Simulation summary

r²SCAN+D4 run on rock-salt NbN finished: isotropic shear modulus = 135 GPa, isotropic Young's modulus = 356 GPa, isotropic Poisson's ratio = 0.320, elastic constant C11 = 719 GPa, elastic constant C12 = 135 GPa, elastic constant C13 = 135 GPa; vs expt.: shear modulus = 165 GPa (Voigt average of elastic constants measured by neutron scattering), Young's modulus = 360 GPa (cubic, 298 K), Poisson's ratio = 0.26 (sound velocity), C11 = 608 GPa (295 K, neutron scattering), C12 = 134 GPa (295 K, neutron scattering)
RPBE run on ErPdSb in F-43m finished: isotropic shear modulus = 41.7 GPa, isotropic Young's modulus = 107 GPa, isotropic Poisson's ratio = 0.286, elastic constant C11 = 131 GPa, elastic constant C12 = 59.5 GPa, elastic constant C13 = 59.5 GPa; vs expt.: Young's modulus = 123 GPa (half-Heusler, polycrystal, spark plasma sintered, PEM)
RPBE run on MnB₄ in P2₁/c finished: isotropic shear modulus = 233 GPa, isotropic Young's modulus = 539 GPa, isotropic Poisson's ratio = 0.158, elastic constant C11 = 503 GPa, elastic constant C12 = 82.7 GPa, elastic constant C13 = 96.4 GPa
r²SCAN run on zircon-type ZrSiO₄ finished: isotropic shear modulus = 107 GPa, isotropic Poisson's ratio = 0.296, elastic constant C11 = 418 GPa, elastic constant C12 = 65.5 GPa, elastic constant C66 = 48.6 GPa; vs expt.: shear modulus = 109 GPa (zircon, single crystal, 298 K, isotropic average, nonmetamict), Poisson's ratio = 0.25 (zircon, 298 K), C11 = 423.7 GPa (zircon, single crystal, set iii of three), C12 = 70.3 GPa (zircon), C66 = 48.5 GPa (ultrasonic pulse superposition and phase comparison)
r²SCAN+rVV10 run on SmAlO3 in Pnma finished: isotropic shear modulus = 127 GPa, isotropic Young's modulus = 315 GPa, isotropic Poisson's ratio = 0.242, elastic constant C11 = 328 GPa, elastic constant C12 = 107 GPa, elastic constant C13 = 118 GPa; vs expt.: shear modulus = 123 GPa (perovskite, isotropic aggregate)
LAK run on AlB2-type VB₂ in P6/mmm finished: isotropic shear modulus = 260 GPa, isotropic Young's modulus = 603 GPa, isotropic Poisson's ratio = 0.161, elastic constant C11 = 722 GPa, elastic constant C12 = 115 GPa, elastic constant C13 = 124 GPa; vs expt.: Young's modulus = 510 GPa
LDA run on geikielite (MgTiO₃) finished: isotropic shear modulus = 94.8 GPa, isotropic Young's modulus = 243 GPa, isotropic Poisson's ratio = 0.284, elastic constant C11 = 351 GPa, elastic constant C12 = 156 GPa, elastic constant C13 = 102 GPa
B3LYP run on cubanite (CuFe₂S₃) finished: isotropic shear modulus = 24.5 GPa, isotropic Young's modulus = 64.5 GPa, isotropic Poisson's ratio = 0.316, elastic constant C11 = 93.9 GPa, elastic constant C12 = 34.4 GPa, elastic constant C13 = 37.9 GPa
HSE06 run on cubic Na₂S finished: isotropic shear modulus = 19.3 GPa, isotropic Young's modulus = 47.7 GPa, isotropic Poisson's ratio = 0.237, elastic constant C11 = 57.3 GPa, elastic constant C12 = 16.7 GPa, elastic constant C13 = 16.7 GPa; vs expt.: C11 = 81.4 GPa (antifluorite), C12 = 33.4 GPa (antifluorite)
PBE+D3 run on CaGeO₃ perovskite in Pnma finished: isotropic shear modulus = 104 GPa, isotropic Young's modulus = 261 GPa, isotropic Poisson's ratio = 0.252, elastic constant C11 = 299 GPa, elastic constant C12 = 110 GPa, elastic constant C13 = 104 GPa; vs expt.: shear modulus = 109.5 GPa (ultrasonic interferometry with synchrotron X-rays)
PBE run on rutile FeF₂ in P4₂/mnm finished: isotropic shear modulus = 31.6 GPa, isotropic Young's modulus = 85.4 GPa, isotropic Poisson's ratio = 0.351, elastic constant C11 = 113 GPa, elastic constant C12 = 83.9 GPa, elastic constant C13 = 79.7 GPa; vs expt.: C11 = 126.5 GPa (1.5 K), C12 = 98.7 GPa (at 1.5 K), C13 = 93 GPa (at 1.5 K)
LAK run on B6O in R-3m finished: isotropic shear modulus = 228 GPa, isotropic Young's modulus = 516 GPa, isotropic Poisson's ratio = 0.133, elastic constant C11 = 624 GPa, elastic constant C12 = 114 GPa, elastic constant C13 = 42.6 GPa; vs expt.: shear modulus = 204 GPa (isotropic average), Young's modulus = 484 GPa (polycrystal, 99% dense, pulse-echo ultrasound)